DFT results

[r2SCAN] Sr2Hf3N5 (P21/m): V/N = 13.8 Å^3/atom
[r2SCAN] vaterite-type ErBO3 (C2/c): V/N = 10.6 Å^3/atom [experiment: volume = 10.79 Å³/atom (293 K, diffraction)]
[r2SCAN] LaNi2Al3 (P6/mmm): rms Fermi velocity = 5.01 10⁵ m/s, plasma frequency along the a axis = 4.79 eV, plasma frequency ωp along b = 4.79 eV, unscreened plasma frequency along c = 4.97 eV
[r2SCAN] CaInGe2Te4 (R-3m): enthalpy of formation = -0.51 eV atom⁻¹
[r2SCAN] Y2Bi12HfRuO24 (R-3): enthalpy of formation = -1.71 eV atom⁻¹
[G0W0 with spin-orbit coupling] Zn2GeO4 (P4122): calculated band gap Eg = 4.33 eV [experiment: Zn2GeO4 (willemite, R-3): band gap = 4.6 eV]
[r2SCAN] FeCo2Si3 (P212121), (100) facet: specific surface energy = 2.03 J/m2
[r2SCAN] Y3GeN2 (P63/mmc): rigidity modulus = 82 GPa, Young's modulus of elasticity = 203 GPa
[r2SCAN] CoRu2Zn (P-6m2), (0001) facet, slab: large: nitrogen adsorption energy calculated with the r²SCAN functional = -1.16 eV, oxygen adsorption energy calculated with the r²SCAN functional = -0.55 eV, E_ads(N) − E_ads(O) (r2SCAN) = -0.61 eV
[HSE06] PdPt3Sn4S4 (Pca21): calculated band gap Eg = 0.83 eV
[r2SCAN] Ag3Al2O4 (P-3m1): enthalpy of formation = -1.93 eV atom⁻¹
[r2SCAN] CoPd2Pt2 (R-3m): B0 = 217 GPa
[r2SCAN] Ba2La2FeCrTi2O12 (Pm): V/N = 12.3 Å^3/atom
[HSE06] CsSbSe2 (P-1): calculated minimum direct band gap = 2.38 eV, calculated Eg^SOC = 2.26 eV
[r2SCAN] AgCuI2 (I-42d), (100) surface: specific surface energy = 0.14 J/m2
[r2SCAN] NaMgZnAlTe4 (Pc), (010) facet: specific surface energy = 0.17 J/m2